crystal & space group & system & functional & remark & result & experiment \\
\hline
NbW$_{5}$Mo$_{2}$ & I4/mmm & - & GGA-PBEsol & - & volume per atom 16 Å3/atom & - \\
Fe$_{6}$Mn$_{3}$PdNi$_{2}$ & P4/mmm & - & GGA-PBEsol & doubtful & formation enthalpy 0.0 eV/atom & - \\
Hf$_{5}$Te$_{4}$ & I4/m & +1% biaxial strain in (001), no Poisson relaxation & PET-MAD-S 1.6 (machine-learned potential) & - & E(ε) − E(0) 2.772 meV per atom; mean in-plane stress σ$_{∥}$ (positive = tensile) 1.762 GPa & - \\
η-AuSn$_{4}$ & Ccce & - & HSE & doubtful: the k-mesh, or the interpolation on it, may be too coarse & average DOS within approximately ±0.2 eV of the Fermi level 0.361 states/eV per atom & - \\
cotunnite HfO2 & Pnma & -1% uniaxial strain along [010] & r²SCAN & - & optical transition energy (median) 9.502 eV; E(ε) − E(0) 1.020 meV per atom; stress along the uniaxial loading direction (positive for tension) -3.040 GPa & - \\
Mo$_{2}$RuNiSi$_{2}$ & F$\bar{4}$3m & - & PBEsol+DMFT & - & maximum PM-phase persistent d-shell moment 0.723 μ_B; maximum short-time (τ = 0) d-shell moment 1.917 μ_B; quasiparticle mass enhancement factor m*/m$_{b}$ 1.252 & - \\
CsGdSeS & P2/m & - & r2SCAN0 & - & magnetic moment per atom 1.8 μB/atom & - \\
BaSnTi2O6 & Cm & - & r²SCAN & doubtful & hole conductivity effective mass (directional harmonic mean) 2.204 m0 & - \\
SnPt3S8 & C2/m & -1.2% biaxial strain in the (100) plane & rev-vdW-DF2 & - & electron band mass 0.40 m0 & - \\
Pu2O2S & P-3m1 & +1.6% uniaxial strain along [0001] & HSE & - & volume per atom 18 Å3/atom & unstrained Pu2O2S (P-3m1): volume 18.13 Å³/atom (diffraction) \\
V$_{3}$IrN & Pm$\bar{3}$m & - & HSE & - & average DOS within approximately ±0.2 eV of the Fermi level 0.474 states/eV per atom & - \\
β-O & R-3m & at 1.5 GPa & r2SCAN+D3(BJ) & - & maximum local spin moment 0.833 μ_B & - \\
SnBr$_{2}$ & Pnma & - & LDA & - & calculated E$_{gap}$ 2.0 eV & band gap 3.4 eV (powder, 300 K, diffuse reflectance) \\
RhCo$_{6}$Pt & P$\bar{6}$m2 & - & LDA & - & average DOS within approximately ±0.2 eV of the Fermi level 0.993 states/eV per atom; electron spin polarization in an energy window around E$_{F}$ -9.12 %; arithmetic mean of the Voigt and Reuss shear moduli 110.8 GPa; modulus of elasticity (Hill average) 290.6 GPa; elastic modulus C$_{11}$ 384.6 GPa; elastic modulus C$_{12}$ 202.0 GPa & - \\
Ir$_{5}$Al & P4/mmm & - & LDA & doubtful: the cell is unstable against strain in DFT & elastic modulus C$_{11}$ 249.6 GPa; elastic modulus C$_{12}$ 406.0 GPa; elastic modulus C$_{13}$ 247.8 GPa; elastic modulus C$_{33}$ 523.8 GPa; elastic modulus C$_{44}$ 116.3 GPa & - \\
C$_{4}$H$_{12}$Br$_{2}$CuN$_{20}$ & P4nc & - & r2SCAN+D3(BJ) & - & formation enthalpy 0.0 eV/atom & - \\
ordered Cd$_{0.375}$Zn$_{0.625}$Se$_{0.5}$Te$_{0.5}$ & R3m & - & Stillinger-Weber (force field) & - & volume per atom 27 Å3/atom & - \\
BaNb$_{2}$O$_{6}$ & Pmma & (010) biaxial strain, ε = -0.8% & TPSSh & - & calculated lowest direct band-gap energy E$_{dir}$ 3.385 eV & unstrained BaNb2O6 (C2221): band gap 3.77 eV (powder, diffuse reflectance) \\
TiCu$_{5}$ & F$\bar{4}$3m & - & WC & - & average DOS within approximately ±0.2 eV of the Fermi level 0.710 states/eV per atom & - \\
CuScSnSe$_{4}$ & Imma & - & r²SCAN & - & mass density 5.427 g/cm3; avg. NN distance r$_{NN}$ 2.506 Å; length of lattice vector a 7.698 Å; unit-cell parameter b 7.857 Å; c 10.99 Å; average Sc-site bond length (6 nearest neighbors) 2.711 Å & - \\
Heusler TiCo$_{2}$Al & - & +3% [001] uniaxial strain & SevenNet-0 (machine-learned potential) & - & volume per atom 12 Å3/atom & - \\
AmOCl & P4/nmm & +1.5% [110] uniaxial strain & mBEEF & doubtful & average DOS within approximately ±0.2 eV of the Fermi level 1.470 states/eV per atom; electron spin polarization in an energy window around E$_{F}$ 100 % & - \\
Mo$_{4}$Au$_{3}$O$_{12}$ & Im$\bar{3}$ & - & GGA-PBEsol & - & average DOS within approximately ±0.4 eV of the Fermi level 0.314 states/eV per atom & - \\
Hg$_{6}$S$_{2}$SeTe$_{3}$ & C2/m & - & LDA & doubtful: it includes the strain energy of another functional's geometry & formation enthalpy -0.1 eV/atom & - \\
Ta2NbVC3 & Cm & - & PET-OMat-S (machine-learned potential) & - & formation enthalpy -0.6 eV/atom & - \\
ordered Hf$_{0.5}$Ti$_{0.5}$O$_{2}$ & Cmmm & cell parameters taken from HfGeO$_{4}$ & HSE & - & avg. NN distance r$_{NN}$ 1.944 Å; average Ti-site bond length (6 nearest neighbors) 1.945 Å & - \\
TlRhSe$_{2}$ & R$\bar{3}$m & - & PET-OMat-S (machine-learned potential) & without LO-TO splitting & maximum zone-center phonon frequency (no LO-TO splitting) 212 cm-1 & - \\
RbMnP & P4/nmm & - & PBEsol+DMFT & - & maximum PM-phase persistent d-shell moment 1.859 μ_B; maximum short-time (τ = 0) d-shell moment 2.567 μ_B & - \\
FeCo$_{5}$Li$_{2}$ & I4/mmm & - & MACE-MPA-0 (machine-learned potential) & without LO-TO splitting & maximum zone-center phonon frequency (no LO-TO splitting) 422 cm-1 & - \\
Ni$_{2}$PtAl$_{3}$ & P3m1 & - & r²SCAN & - & formation enthalpy -0.4 eV/atom & - \\
CuAl & Pm-3m & on the lattice of NiAl & GGA-PBEsol & - & calculated E$_{gap}$ 0.0 eV & unstrained CuAl (C2/m): band gap 0 eV (metallic, no gap) \\
ordered Ga$_{0.5}$Al$_{0.5}$P$_{0.625}$As$_{0.375}$ & Pmm2 & at p = 4 GPa & PBEsol+D3(BJ) & - & calculated lowest direct band-gap energy E$_{dir}$ 1.333 eV & - \\